First-principles data

GaP
functional: PBEsol0
calculated Eg: 2.9 eV
measured: band gap 2.24 eV (300 K)

Al3P2As [No. 8]
functional: r2SCAN
calculated Eg: 2.2 eV

SnGeSi2O8 [Imm2]
functional: r2SCAN
me*: 0.33 m_e

TiSiN2O [No. 9]
functional: optB88-vdW
remark: doubtful
mh* (harmonic average over directions): 2.143 m_e

HfVSSe3 [No. 156], -2% axial strain in the [11-20] direction
functional: PBE+D3(BJ)
total magnetic moment per atom: 0.2 Bohr magnetons per atom

PbMg2 [No. 164]
functional: r2SCAN
ρ: 5.626 g/cm^3
avg. NN distance rNN: 3.169 Å
a-axis length: 3.419 Å
c: 7.458 Å
⟨dNN⟩ (Mg site, 3-fold coordination): 3.164 Å
measured: PbMg2 (antifluorite, Fm-3m): density 5.1 g/cm³

MgGe2ZrO5 [No. 156], (0001)-plane biaxial strain: +0.75%
functional: r2SCAN+rVV10
ε⊥ (normal to the (0001) plane): -0.881 %

Zn3SnTe4 [No. 123]
functional: r2SCAN
a-axis length: 4.194 Å
c: 11.68 Å
ρ: 6.673 g/cm^3
avg. NN distance rNN: 2.840 Å
shortest Zn–X distance (X in the first shell): 2.795 Å
longest Zn bond length in the first coordination shell: 3.044 Å

GaInSc2N4 [No. 25], (001)-plane biaxial strain: +1%
functional: LDA
me*: 0.37 m_e

Fe2GeS2Se [Pc]
functional: PET-OMAD-S (machine-learned potential)
cell volume per atom: 14 Å^3/atom

Janus SnSSe
functional: GW (G0W0@PBE)
calculated Eg: 1.4 eV
measured: SnSSe (alloy, P-3m1): band gap 1.59 eV (nanostructure, diffuse reflectance)

Sn8AuCo [No. 21], fixed PdAuSn8 cell
functional: PW91
density of states N(E) averaged over approximately EF ± 0.2 eV: 0.457 states/eV per atom

6H-ZnS, initial space group P63mc
functional: PET-MAD-S 1.6 (machine-learned potential)
formation enthalpy: -1.0 eV per atom
measured: ZnS (phase not stated): formation enthalpy -205.6 kJ/mol, or -1.065 eV/atom (298 K)

InAlSb2 [P-4m2]
functional: LDA
frequency of the lowest Γ-point optical mode (negative values denote imaginary frequencies): 50.09 1/cm

ZrSi2O6 [No. 21], at 3 GPa
functional: PET-OMat-S+D3(BJ) (machine-learned potential)
cell volume per atom: 17 Å^3/atom

InS [No. 225]
functional: MACE-MPA-0 (machine-learned potential)
cell volume per atom: 23 Å^3/atom
measured: InS (Pnnm): volume 23.29 Å³/atom (diffraction)